Simulation summary

Crystal  Space group  System  Functional  Remark  Result  measured
lutetium orthoniobate (LuNbO4)  Cmc21  -  r2SCAN+D3(BJ)-ATM  -  CBM effective mass 1.50 m₀  -
ordered Si0.5Ge2.5Sb4  Cc  -  PBEsol  without LO-TO splitting  highest optical phonon frequency at Γ 322 cm⁻¹  -
Nb4B2SnSb  P-6m2  fixed Nb4B2SnAs cell  PBEsol  -  ρ(300 K) 18.5 μΩ·cm  -
In2Ga4PSb5  P3m1  ε_biax = +1.2% in the (11-20) plane  PBEsol  -  strain energy 2.671 meV/atom; mean in-plane normal stress in the tension-positive convention 1.214 GPa  -
Zn2CuCd  P4/mmm  -  HLE17  -  DOS near E_F (about ±0.2 eV) 0.252 states/eV per atom  -
In2Ba3O6  I4/mmm  -  HSE06  -  calculated bandgap 2.10 eV  band gap 2.8 eV (tetragonal, powder)
Mn4CdMgTe6  P3m1  -  MS0  not the ground state  CBM effective mass 3.46 m₀  -
SnZn2SiN4  I-4  ε_biax = -1% in the (001) plane  r2SCAN  -  V/N 11.7 A^3/atom  -
zinc-blende GaSb  F-43m  +1.5% shear strain between [110] and [001]  PBE0  -  calculated minimum direct energy gap 1.304 eV  unstrained GaSb (sphalerite, F-43m): band gap 0.72 eV
PdSi2  Pnnm  -  WC  -  calculated bandgap 0.00 eV  -
HfGe  P21/m  -  PBEsol  -  calculated bandgap 0.00 eV  HfGe (Pnma): band gap 0 eV (metallic, no gap)
CoMn2Ge  F-43m  strained +3% in shear between [110] and [001]  PBEsol  doubtful; without LO-TO splitting  highest optical phonon frequency at Γ 281 cm⁻¹  -